vacancy-ordered double perovskite cesium hexaiodoplatinate, barium dopant on a cesium site (Ba_Cs), 25% Ba doping
functional: r²SCAN
lattice parameter along the a axis: 11.35 Å
mean dopant–neighbour distance over the 12 closest atoms: 3.918 Å
change in cell volume per atom: -5.512 %

fergusonite YNbO4 [C2/c], Lu substituting for Nb, 1 in 4
functional: vdW-DF2
calculated maximum gap around the Fermi energy: 3.112 eV
calculated energy of the lowest unoccupied state relative to the highest occupied state: 0.347 eV
measured: undoped YNbO4 (monoclinic fergusonite, C2/c): band gap = 4.55 eV (powder, UV-vis diffuse reflectance)

Sr2ScIr4Ge3 [P-4m2], Al substituting for Ge (4-fold site), 1 in 12
functional: r²SCAN
D(E) averaged from about 0.4 eV below to about 0.4 eV above E_F: 0.381 states/eV per atom

La4GePTe2 [P2/m, #10], sulfur dopant on a phosphorus site (S_P), 1 out of 4
functional: DFT-LDA
D(E) averaged from about 0.4 eV below to about 0.4 eV above E_F: 0.344 states/eV per atom

Zr3SiN [Cmcm]
functional: HISS
D(E) averaged from about 0.4 eV below to about 0.4 eV above E_F: 0.343 states/eV per atom

MgNi6As2P2 [Amm2, #38]
functional: LAK
D(E) averaged from about 0.4 eV below to about 0.4 eV above E_F: 0.512 states/eV per atom

NaNiAsO4 [P-1, #2], neutral oxygen interstitial (O_i), 42-site supercell
functional: HSE
max. displacement of host atoms: 1.042 Å

LaCu2P2 [I4/mmm, #139]
functional: DFT-LDA
D(E) averaged from about 0.2 eV below to about 0.2 eV above E_F: 0.327 states/eV per atom

wurtzite zinc telluride, niobium dopant on a zinc site (Nb_Zn), 1 out of 18
functional: DFT-LDA
remark: doubtful: the moment doesn't fit the electron count, so bands are partly filled on this k-mesh
calculated maximum gap around the Fermi energy: 0.598 eV
calculated energy of the lowest unoccupied state relative to the highest occupied state: 0.000 eV
measured: ZnTe (P63mc): band gap = 2.3 eV (nanostructure, micro-photoluminescence of single nanowires at room temperature)

IGZO [R3m, #160], niobium dopant on a zinc site (Nb_Zn), 1 out of 4
functional: r²SCAN
substitution energy: 0.82 eV

ordered Zr0.75Ti0.25Te2 [R-3m, #166]
functional: r2SCAN+SOC
remark: doubtful: it includes the strain energy of another functional's geometry
E_form: -0.98 eV atom⁻¹

GaAlNP [Pmc21, #26], (1 1 0) facet, 15.2 Å thick film
functional: r2SCAN+D3(BJ)-ATM
ionization potential (IP): 5.36 eV

Ga9NAs8 [P31m], neutral Ga vacancy (site 2 of 4), 36-atom cell, from the pure elements
functional: GGA-PBEsol
remark: doubtful
energy of formation: 2.51 eV

ruthenium(IV) oxide [C2/m, #12], (1 0 0) facet, 6.9 Å thick film
functional: GGA-PBEsol
D(E) averaged from about 0.2 eV below to about 0.2 eV above E_F: 0.704 states/eV per atom

BaSrGe2 [Pmc21], Rb substituting for Ba, 1 in 8
functional: HSE
substitution energy: 1.37 eV

Zr4AsN2S [P-6m2, #187], (11-20) facet, 6.8 Å thick film
functional: HSE
calculated band gap E_g: 0.00 eV

scandium(III) selenide [P-31c, #163], neutral selenium interstitial (Se_i), selenium-rich, 40 atoms/cell
functional: OFR2
remark: doubtful: it includes the strain energy of another functional's geometry
energy of formation: 1.23 eV

palmierite-type strontium orthovanadate, zinc dopant on a vanadium site (Zn_V), 1 out of 4
functional: GGA-PBEsol
total magnetization of the cell: 3 Bohr magnetons
maximum local spin moment: 0.633 Bohr magnetons

V4ZnAlC2 [P-6m2], (11-20) surface, 5.8 Å film
functional: r²SCAN
nearest-neighbor distance averaged over all atoms: 2.100 Å
separation of the film's two opposite outermost atomic planes: 4.378 Å
minimum nearest-neighbour distance: 1.902 Å

Y2Sc6O [Fm-3m, #225], boron dopant on an oxygen site (B_O), 1 out of 4
functional: r²SCAN
substitution energy: 5.15 eV

Ta3WMo [C2/m], (001) surface, 11.1 Å film
functional: HSE
calculated band gap E_g: 0.00 eV

ordered Ta1.75Nb0.25C [P3m1, #156], neutral niobium interstitial (Nb_i), 48-atom supercell, elemental reference states
functional: r²SCAN
energy of formation: 8.31 eV

Ir4CuAl5 [P4/mmm, #123]
functional: r²SCAN
lattice parameter along the a axis: 2.968 Å
unit-cell edge length c: 15.11 Å

Zr2Sn3Se10 [C2/m, #12], ultrathin sheet, 2 monolayers
functional: DFT-LDA
conduction band minimum below the vacuum level: 5.48 eV